Simulation summary

hybrid DFT (HSE06) gives triclinic CaGe$_2$O$_5$ an a-axis lattice constant of 5.456 angstrom, a unit-cell edge length b of 5.521 angstrom, a unit-cell parameter c of 6.902 angstrom, a density of 4.817 g/cc, an avg. NN distance r$_{NN}$ of 1.834 angstrom and a shortest Ca–X distance (X in the first shell) of 2.288 angstrom. Experimentally, it has c = 6.862 Å (powder X-ray diffraction, on the paper's own axes). Experimentally, CaGe2O5 (phase not stated) has a density of 4.86 g/cm³.

DFT-PBEsol predicts that CrRh (Pmma) has an a-axis lattice constant of 4.141 angstrom, a unit-cell edge length b of 2.627 angstrom, a unit-cell parameter c of 4.552 angstrom, a density of 10.39 g/cc and an avg. NN distance r$_{NN}$ of 2.546 angstrom.

DFT (r2SCAN) gives Y2BiO2 (I4/mmm) (at 7.5 GPa) an a-axis lattice constant of 3.782 angstrom, a unit-cell parameter c of 12.98 angstrom, a density of 7.493 g/cc, an avg. NN distance r$_{NN}$ of 2.438 angstrom, a shortest O–X distance (X in the first shell) of 2.192 angstrom and a first-shell O bond distance (max.) of 2.192 angstrom. Measurements on Y2BiO2 (ThCr2Si2 type, I4/mmm) at ambient pressure find a = 3.872, c = 13.233 Å (polycrystal, nominal O content x = 1.2, reductive, powder XRD Rietveld).

DFT (r2SCAN) predicts that CrSn$_2$O$_6$ (P4$_2$/mnm) (-2.4% [110] uniaxial strain) has an a-axis lattice constant of 4.583 angstrom, a unit-cell parameter c of 9.488 angstrom, a density of 6.424 g/cc, an avg. NN distance r$_{NN}$ of 1.938 angstrom, a shortest O–X distance (X in the first shell) of 1.869 angstrom and a first-shell O bond distance (max.) of 2.100 angstrom.

rev-vdW-DF2 gives PdSe$_6$Br$_2$ (P$\bar{1}$) (remark: doubtful) an a-axis lattice constant of 4.326 angstrom. In the lab, PdSe6Br2 (P-1) shows a = 4.395, b = 7.605, c = 7.992 Å (X-ray diffraction, on the paper's own axes).

DFT (r2SCAN) predicts that KFeSe$_2$ (C2/c) ((001) in-plane biaxial strain of -0.75%) has an a-axis lattice constant of 7.293 angstrom, a unit-cell edge length b of 11.68 angstrom, a unit-cell parameter c of 5.667 angstrom, a density of 3.795 g/cc, an avg. NN distance r$_{NN}$ of 2.622 angstrom and a shortest K–X distance (X in the first shell) of 3.423 angstrom.

DFT (r2SCAN) predicts that Cs2CaMn2Te4 (C2/m) (+0.8% biaxial strain in the (010) plane) has an a-axis lattice constant of 17.37 angstrom, a unit-cell edge length b of 4.543 angstrom, a unit-cell parameter c of 9.084 angstrom, a density of 4.529 g/cc, an avg. NN distance r$_{NN}$ of 3.023 angstrom and a shortest Te–X distance (X in the first shell) of 2.687 angstrom.

DFT-PBEsol gives RuCo2Ni (Cm) (at 4 GPa) an a-axis lattice constant of 8.238 angstrom, a unit-cell edge length b of 2.498 angstrom, a unit-cell parameter c of 4.317 angstrom, a density of 10.54 g/cc, an avg. NN distance r$_{NN}$ of 2.456 angstrom and a shortest Ru–X distance (X in the first shell) of 2.480 angstrom.

hybrid DFT (HSE06) predicts that Cu$_2$MnHfS$_4$ (I$\bar{4}$2m) ((010) in-plane biaxial strain of +2%) has an a-axis lattice constant of 8.029 angstrom, a unit-cell edge length b of 7.726 angstrom, a unit-cell parameter c of 10.97 angstrom, a density of 4.772 g/cc, an avg. NN distance r$_{NN}$ of 2.383 angstrom and a shortest Hf–X distance (X in the first shell) of 2.408 angstrom.

DFT (r2SCAN) predicts that LuPt$_5$ (P6/mmm) has an a-axis lattice constant of 5.274 angstrom, a unit-cell parameter c of 4.450 angstrom, a density of 17.82 g/cc and an avg. NN distance r$_{NN}$ of 2.725 angstrom.

DFT (r2SCAN) gives In$_3$P$_2$As (I$\bar{4}$m2) an a-axis lattice constant of 4.226 angstrom, a unit-cell parameter c of 17.90 angstrom, a density of 5.000 g/cc and an avg. NN distance r$_{NN}$ of 2.577 angstrom.

hybrid DFT (HSE06) gives cubic CaSiO$_3$ perovskite (P = 3 GPa) an a-axis lattice constant of 3.556 angstrom, a density of 4.291 g/cc, an avg. NN distance r$_{NN}$ of 1.925 angstrom, a shortest O–X distance (X in the first shell) of 1.778 angstrom, a first-shell O bond distance (max.) of 1.778 angstrom and a ΔV/V$_0$ of -1.192 %. In experiments on CaSiO3 (perovskite, Pm-3m) at ambient pressure, the density is 4.23 g/cm³ (298 K).